According to r2SCAN+rVV10, RbMo2Br4Cl3 in C2 has a mean atomic volume of 27.3 A^3/atom.
According to r2SCAN meta-GGA, MnFeSc2O6 in P21/c has a heat of formation of -2.82 eV atom⁻¹.
When Ba0.5Sr0.5TiO3 (alloy, Pm-3m) is measured, the optical gap is 3.2 eV (film, spin-coated at 8000 rpm on Si(100), annealed 850 C, reflectance Tauc plot). According to HSE06 hybrid DFT, BST50 (BaSrTi2O6) in Cm has a computed E_g of 3.71 eV.
Experimentally, AgF2 (Pbca) has a volume of 13.80 Å³/atom (diffraction). According to r2SCANh, silver difluoride (AgF2) in Cmce has a mean atomic volume of 13.8 A^3/atom.
At the r2SCAN+rVV10 level, NaAlS2 in I4/mcm shows a crystallographic density D_x of 2.43 g/cm3, a formation energy with respect to competing phases of 31 meV atom⁻¹ and an atomisation energy per atom of 4.14 eV atom⁻¹.
According to r2SCAN+rVV10, CrVWO6 in P42nm has a computed E_g of 0.50 eV.
According to DFT (PBE), corundum-type indium(III) oxide has a total magnetic moment per atom of 0.00 μB/atom.
Measurements on MgTa2O6 (P42/mnm) find a bulk modulus of 205.8 GPa (powder, high-pressure synchrotron X-ray diffraction). According to r2SCAN meta-GGA, trirutile-type magnesium tantalate has a bulk modulus of 194 GPa.
At the r2SCAN meta-GGA level, ScNbFeSi2 in C2/m shows a total magnetic moment per atom of 0.00 μB/atom.
At the r2SCAN meta-GGA level, NbVB4 in Immm shows a heat of formation of -0.73 eV atom⁻¹.
As measured, InCl (cubic, P213) has a formation enthalpy of -186.2 kJ/mol (298 K). According to DFT (PBE), indium(I) chloride (InCl) in Pnma has a heat of formation of -0.86 eV atom⁻¹.
According to r2SCAN+U, CuNiO(SO4) in C2/c has a heat of formation of -1.27 eV atom⁻¹.